Simulation summary

Crystal  Symmetry  measured  Theory  Result
Al₄InP₅  Imm2, orthorhombic  -  GFN1-xTB (tight binding)  shear modulus (Hill average) 33.81 GPa; Young's modulus (Hill average) 87.23 GPa; Poisson's ratio (Hill average) 0.290; Vickers hardness (empirical estimate) 5.106 GPa; longitudinal speed of sound in a polycrystal 6.393 km/s; transverse speed of sound in a polycrystal 3.478 km/s
Ca2CdAs2  Cmc21  volume 25.44 Å³/atom (296 K, diffraction)  DFT (LDA)  volume 23.7 Å³/atom
Al₃AsGaSb₃  Pmm2, orthorhombic  -  PBE0-1/3  computed band gap 2.33 eV
Na2TiTeO6  R-3  -  MACE-MPA-0 (machine-learned potential)  volume 11.5 Å³/atom